Calculated properties

Compound  Space group  Case  Functional  Remark  Result  measured
ordered InTe0.5Se0.5  #160  bismuth-on-selenium substitution (Bi_Se), 1/7 substitution  r2SCAN+D3(BJ)  -  lattice constant a 4.220 Å; lattice constant c 25.75 Å; mean distance from the doped site to its 3 nearest neighbours 2.876 Å; change in volume per atom 0.963 %  -
LiMnPO4 (lithium manganese phosphate)  #82  (100)-oriented surface, thickness t = 9.7 Å  GGA-PBEsol  -  ionization potential 5.5 eV  -
BiSbSe3  #160  -  HSE06  doubtful: the step to a band edge, which was taken from another method's bands, may not hold here  computed smallest direct gap 0.219 eV  -
ZrSSe  -  phosphorus-on-sulfur substitution (P_S) in a sheet, 1/12 substitution  r²SCAN  doubtful  substitution energy 2.7 eV  -
3R-tungsten disulfide  -  freestanding sheet, 2 layers thick  PBE+D3(BJ)  doubtful  ionization potential 5.3 eV  WS2 (R3m): ionisation energy = 5.74 eV (film, 1 layer)
chalcopyrite silver indium selenide (110) surface  #122  thickness t = 6.4 Å  GGA-PBEsol  -  electron affinity 4.4 eV  -
InGaAlP3 (010) surface  #8  thickness t = 8.0 Å  GGA-PBE  -  electron affinity 4.0 eV  -
K2WBr6  #225  -  SevenNet-l3i5 (machine-learned potential)  -  volume 34 Å³ per atom  -
La4N2S3 (100) surface  #58  thickness t = 10.2 Å  LDA  doubtful: it includes the strain energy of another functional's geometry  surface energy 1.1 J/m²  -
BaSi6N8  Imm2  C substituting for N (site 3 of 3), 1 in 16  AM05  -  computed widest gap near the Fermi level 2.100 eV; computed gap between filled and empty levels 0.436 eV  -
rock-salt zirconium nitride  #225  -  WC  -  density of states within about 0.2 eV of the Fermi level 0.338 states/eV per atom; mean Fermi velocity 10.10 10⁵ m/s  -
CaMgH4  #11  -  GGA-PBE  -  transverse speed of sound in a polycrystal 3.889 km/s; elastic Debye temperature 581.8 K  -
cubic boron arsenide (110) surface  #216  thickness t = 21.9 Å  GGA-PBEsol  -  mean distance to the nearest neighbour 2.053 Å; distance between the film's outermost nuclei 20.61 Å; shortest distance between two atoms 1.999 Å  -
AgCuAl2  #99  -  PBE+D3(BJ)  -  density of states within about 0.2 eV of the Fermi level 0.370 states/eV per atom  -
NiAs-type IrSn  P63/mmc  (10-10) surface, 3.5 Å film  GGA-PBE  doubtful: it includes the strain energy of another functional's geometry  surface energy 1.3 J/m²  -
NbWMo2  Cmm2  (010) surface, 9.1 Å film  r2SCAN+rVV10  -  surface energy 3.3 J/m²  -